Within DFT (PBE), MgPb3 (Pm-3m) (on the lattice of MgIn3) is found to have a density of states N(E) averaged over approximately EF ± 0.2 eV of 0.349 states/eV per atom.

Within DFT (LDA), a free-standing 2D crystal of tantalum(IV) selenide is found to have a density of states N(E) averaged over approximately EF ± 0.2 eV of 0.798 states/eV per atom.

Within DFT (PBE), Ag2CuSn (P3m1) is found to have a density of states N(E) averaged over approximately EF ± 0.2 eV of 0.345 states/eV per atom.

A free-standing 2D crystal of VNbS4 was studied in DFT (LDA), where its density of states N(E) averaged over approximately EF ± 0.2 eV equals 0.882 states/eV per atom.

HgB2CSn (Pmn21) was studied in DFT (PBEsol), where its density of states N(E) averaged over approximately EF ± 0.2 eV equals 0.271 states/eV per atom.

Within rSCAN, TiNbAlC (P-6m2) (+1.6% isotropic strain within the (0001) plane) is found to have a density of states N(E) averaged over approximately EF ± 0.2 eV of 0.342 states/eV per atom.

Ga5AsSb4 (P4/mmm) was studied in SCAN (remark: doubtful), where its density of states N(E) averaged over approximately EF ± 0.2 eV equals 0.418 states/eV per atom.

WNbO4 (Cmmm) was studied in DFT (PBEsol), where its density of states N(E) averaged over approximately EF ± 0.2 eV equals 0.475 states/eV per atom.

Within DFT (PBE), Ba2ZrVS6 (P-3m1) is found to have a density of states N(E) averaged over approximately EF ± 0.2 eV of 0.372 states/eV per atom, a spin polarization around the Fermi energy of 58.37 % and a largest local magnetic moment (spin contribution) of 0.504 μB.

Ni2SeS (P-6m2) (+1% [1-100] uniaxial strain) was studied in vdW-DF-cx, where its density of states N(E) averaged over approximately EF ± 0.2 eV equals 0.657 states/eV per atom and its mean carrier speed at the Fermi energy equals 3.620 10⁵ m/s.

Within revPBE, Ti4VCN4 (R3m) (+1.5% isotropic strain within the (0001) plane) is found to have a density of states N(E) averaged over approximately EF ± 0.2 eV of 0.480 states/eV per atom.

Within AM05, Pb2ZrTaO6 (P4/mmm) is found to have a density of states N(E) averaged over approximately EF ± 0.2 eV of 0.378 states/eV per atom.

Within LAK, RuCoNiSi6 (Imm2) is found to have a density of states N(E) averaged over approximately EF ± 0.2 eV of 0.303 states/eV per atom.

CoAgCu3 (Imm2) (-1.5% strain along [010], no Poisson relaxation) was studied in DFT (PBE), where its density of states N(E) averaged over approximately EF ± 0.2 eV equals 0.893 states/eV per atom, its spin polarization around the Fermi energy equals -64.84 %, its largest local magnetic moment (spin contribution) equals 1.597 μB, its strain energy equals 1.550 meV atom⁻¹ and its uniaxial stress (tension positive) equals -2.328 GPa.

Within DFT (LDA), rocksalt hafnium(IV) carbide (Fm-3m) (under +3.38% shear between [001] and [110]) is found to have a density of states N(E) averaged over approximately EF ± 0.2 eV of 0.144 states/eV per atom, a strain energy of 7.582 meV atom⁻¹ and a shear stress of 6.081 GPa.

Pb2GeSi5 (Cm) (-3% [010] uniaxial strain) was studied in DFT (r2SCAN), where its density of states N(E) averaged over approximately EF ± 0.2 eV equals 0.071 states/eV per atom, its strain energy equals 8.160 meV atom⁻¹ and its uniaxial stress (tension positive) equals -3.484 GPa.

Within rev-vdW-DF2, VNbTe4 (P-6m2) (4 GPa) is found to have a density of states N(E) averaged over approximately EF ± 0.2 eV of 0.806 states/eV per atom, a spin polarization around the Fermi energy of -15.18 % and a largest local magnetic moment (spin contribution) of 0.774 μB.

LaB6 (Pm-3m) (+3% biaxial strain in the (001) plane) was studied in DFT (PBE), where its density of states N(E) averaged over approximately EF ± 0.2 eV equals 0.137 states/eV per atom.

VSn2S5Se (P3m1) (-1.6% uniaxial strain along [1-100]) was studied in rev-vdW-DF2, where its density of states N(E) averaged over approximately EF ± 0.2 eV equals 0.226 states/eV per atom, its spin polarization around the Fermi energy equals 90.38 %, its largest local magnetic moment (spin contribution) equals 1.158 μB, its strain energy equals 1.920 meV atom⁻¹ and its uniaxial stress (tension positive) equals -1.748 GPa.

Within PW91, In2GaP2Sb (I4mm) (remark: doubtful) is found to have a density of states N(E) averaged over approximately EF ± 0.2 eV of 0.546 states/eV per atom.

PtFe3 (P4/mmm) was studied in DFT (PBEsol), where its density of states N(E) averaged over approximately EF ± 0.2 eV equals 0.938 states/eV per atom, its mean carrier speed at the Fermi energy equals 2.601 10⁵ m/s, its spin polarization around the Fermi energy equals -58.02 % and its largest local magnetic moment (spin contribution) equals 2.781 μB. Experiment gives PtFe3 (Pm-3m) an ordered moment of 2.7 μB (for Fe).

Within PBEsol+D3(BJ), AuSn2Bi2 (C222) is found to have a density of states N(E) averaged over approximately EF ± 0.2 eV of 0.535 states/eV per atom.

Within DFT (PBE), Re3Mn3Pt2 (Amm2) (remark: doubtful) is found to have a density of states N(E) averaged over approximately EF ± 0.2 eV of 0.459 states/eV per atom.

LiAc4HgGe2 (R-3m) (+2% [0001] uniaxial strain) was studied in rev-vdW-DF2, where its density of states N(E) averaged over approximately EF ± 0.2 eV equals 0.987 states/eV per atom.